Computed values

WC-type TaC in P-6m2
functional: LDA
volume: 11.2 Å³/atom
measured: TaC (Fm-3m): volume 11.04 Å³/atom (diffraction)

rhombohedral TiKPCl in R3m
functional: LDA
remark: doubtful: it includes the strain energy of another functional's geometry
energy of formation: -1.11 eV/atom

monoclinic Sn2Ge3Se5 in C2/m
functional: PBE
volume: 24.7 Å³/atom

rhombohedral Zn2Cd5SSe6 in R3m
functional: Stillinger-Weber (force field)
shear modulus (Hill average): 31.49 GPa
Young's modulus (Hill average): 80.07 GPa
elastic constant C11: 109.3 GPa
elastic constant C12: 38.97 GPa
elastic constant C13: 32.59 GPa
elastic constant C33: 99.77 GPa

Cu4SbAs in P4mm, +0.75% biaxial strain in the (001) plane
functional: PBE
remark: doubtful
mean in-plane stress, positive in tension: 0.925 GPa

monoclinic MoTaTe4 in Pm
functional: rev-vdW-DF2
density of states within about 0.2 eV of the Fermi level: 0.586 states/eV per atom

orthorhombic Zn4SSe2Te in Ama2
functional: PET-OMat-S (machine-learned potential)
energy of formation: -0.65 eV/atom

rhombohedral PbGeMo2Te6 in R3, +3% (0001) biaxial strain, out-of-plane dimension fixed
functional: rev-vdW-DF2
mean distance to the nearest neighbour: 2.811 Å
shortest distance from Pb to its first shell of neighbours: 3.181 Å
longest distance from Pb to its first shell of neighbours: 3.737 Å